K2HgO2 (I4/mmm): theory against experiment

Volume
- calculated, CHGNet 0.3.0 (machine-learned potential): 22.82 Å³/atom
- calculated, MACE-MPA-0+D3(BJ) (machine-learned potential): 21.67 Å³/atom
- calculated, LDA: 19.65 Å³/atom
- calculated, HSE06: 21.78 Å³/atom
- calculated, PBE: 22.48 Å³/atom
- calculated, PET-MAD-S 1.6+D3(BJ) (machine-learned potential): 20.76 Å³/atom
- calculated, PBE+D3: 21.86 Å³/atom
- calculated, BLYP: 22.7 Å³/atom
- calculated, PBEsol: 21.13 Å³/atom
- calculated, r2SCAN: 21.22 Å³/atom
- calculated, PET-OMAD-S (machine-learned potential): 20.97 Å³/atom
- calculated, SevenNet-l3i5 (machine-learned potential): 22.61 Å³/atom
- calculated, PET-OMat-S (machine-learned potential): 22.63 Å³/atom
- calculated, MACE-MPA-0 (machine-learned potential): 22.74 Å³/atom
- experiment: 21.42 Å³/atom (diffraction)

Lattice constant a
- calculated, PBE: 3.997 Å
- calculated, r2SCAN: 3.899 Å
- calculated, PBEsol: 3.892 Å
- experiment: 3.92 Å (diffraction)

Lattice constant c
- calculated, PBE: 14.14 Å
- calculated, r2SCAN: 14.04 Å
- calculated, PBEsol: 13.95 Å
- experiment: 13.88 Å (diffraction)
- experiment: 13.974 Å (diffraction)